Calculated properties

According to r2SCAN, marcasite-type NiSe2 (space group Pnnm) has a compression modulus of 78 GPa.

At the r2SCAN level, orthorhombic Fe5Ir3 (space group Cmmm, no. 65) shows an elongation of the Wulff shape of 1.001, an equilibrium morphology flatness of 1.02, an average surface energy γ_avg of the Wulff particle of 2.56 J/m², a 5 nm particle formation energy of 0.092 eV/atom and a particle sphericity from the Wulff construction of 0.96.

At the r2SCAN+rVV10 level, Ta4SiTe4 (space group Pbam) shows a shear modulus G of 20 GPa and an elastic modulus of 50 GPa.

At the r2SCAN level, rhombohedral SrCaU2O8 (space group R-3m, no. 166) shows a r2SCAN electronic dielectric constant of 5.63.

At the r2SCAN level, a (111) slab of orthorhombic tungsten monoboride shows a surface energy of 2.32 J/m².

At the r2SCAN+rVV10 level, a (021) slab of monoclinic BeGeAsP (space group Cc, no. 9) (remark: may be polar) shows a surface energy of 1.29 J/m².

At the r2SCAN level, Ti2B3 (space group Cmcm) shows a formation energy of -1.03 eV/atom.

According to DD-RSH-CAM with spin-orbit coupling, rhombohedral MgSn(BO3)2 (space group R-3, no. 148) has a theoretical energy by which the lowest direct gap exceeds the band gap with the DD-RSH-CAM functional of 0.10 eV.

According to r2SCAN, a (510) slab of monoclinic Mn3Pd7 (space group C2/m, no. 12) has a meta-GGA (r2SCAN) adsorption energy for *H of -0.53 eV, a meta-GGA (r2SCAN) adsorption energy for *S of -1.487 eV and a r2SCAN-calculated ΔΔE_ads(H − S) of 0.96 eV.

At the r2SCAN level, a (100) slab of triclinic K2SnSe3 (space group P-1, no. 2) shows a surface energy of 0.16 J/m².

According to r2SCAN, monoclinic LuTa3O9 (space group P21/m, no. 11) has a net magnetization of 0.00 μ_B/atom.

According to r2SCAN+U+rVV10, double perovskite La2NiTiO6 has a compression modulus of 174 GPa.

According to r2SCAN, a (0001) slab of hexagonal ZrTc2 (space group P63/mmc, no. 194) has a WF of 3.02 eV.

According to r2SCAN+rVV10, a (10-10) slab of rhombohedral ScSbO3 (space group R3m, no. 160) has a surface energy of 1.04 J/m².

At the HSE06 level, tetragonal Al4Sb3As (space group I-42m, no. 121) shows a theoretical E_gap of 1.67 eV.

According to r2SCAN, the (111) surface of Y6InSi2 (space group Immm) has a surface energy of 1.15 J/m².

At the r2SCAN level, a (10-11) slab of AlB2-type tantalum diboride (space group P6/mmm, no. 191) shows a molecular H2O adsorption energy (DFT, r2SCAN) of -0.78 eV.

At the r2SCAN level, hexagonal Mg2PbN (space group P63/mmc, no. 194) shows a net magnetization of 0.00 μ_B/atom.

According to r2SCAN+rVV10, wurtzite-derived Zn2PN3 has a density of 5.44 g/cm3, an E_hull (compound itself excluded from the hull) of -208 meV per atom and a cohesive energy of 4.14 eV/atom.

According to r2SCAN, a (010) slab of orthorhombic Sm2Ni2In (space group Cmmm, no. 65) has a meta-GGA (r2SCAN) adsorption energy for *F of -2.626 eV.

At the r2SCAN+U level, tetragonal K2NiO2 (space group I4/mmm, no. 139) shows a compression modulus of 34 GPa.

According to r2SCAN+U, a (010) slab of monoclinic Sr2CrWO6 (space group C2/m, no. 12) has an adsorption energy for CO bound to a cationic metal or metalloid centre of -1.22 eV.

According to HSE06, luzonite-type InGa3N4 has a theoretical min. direct gap of 2.14 eV. When InGa3N4 (alloy, P63mc) is measured, the band gap is 2.55 eV (film, 105 nm, 295 K, optical transmission).

At the r2SCAN level, hexagonal Lu2Ir3Al (space group P63/mmc, no. 194) shows a net magnetization of 0.00 μ_B/atom.

According to HSE06+D3, orthorhombic SrCaPb (space group Pnma, no. 62) has a theoretical min. direct gap of 0.53 eV, a theoretical electronic band gap E_g with SOC included of 0.34 eV, a density of 5.53 g/cm3 and an E_hull (compound itself excluded from the hull) of -33 meV per atom.

According to r2SCAN, a (401) slab of monoclinic Sr7W4O19 (space group C2/m, no. 12) has a surface energy of 0.74 J/m².

According to r2SCAN, hexagonal Zr6MnTe2 (space group P-62m, no. 189) has an elongation of the Wulff shape of 1.31, an equilibrium morphology flatness of 1, a percentage area of the main crystallographic form in the equilibrium habit of 54 %, an average surface energy γ_avg of the Wulff particle of 1.27 J/m², a 5 nm particle formation energy of -0.327 eV/atom and a particle sphericity from the Wulff construction of 0.94.

At the r2SCAN level, N_i in monoclinic Mg2As2O7·2H2O (space group P21/c, no. 14) (remark: with one O atom pushed out of its site) shows a ΔV on adding one N atom of 17.7 Å3.

According to r2SCAN, monoclinic BaAl2O4 (barium aluminate) (space group P21/c, no. 14) has a net magnetization of 0.00 μ_B/atom.

At the r2SCAN level, a (211) slab of cubic Ca6ThO8 (space group Fm-3m, no. 225) shows a surface energy of 0.99 J/m².

At the HSE06+D3 level, Ag2HgSiTeS3 (space group Cm) shows a formation energy of -0.33 eV/atom.

According to r2SCAN, neutral v_N in rhombohedral DyZrN2 (space group R-3m, no. 166) (nitrogen-rich environment) has an E_f of 4.30 eV.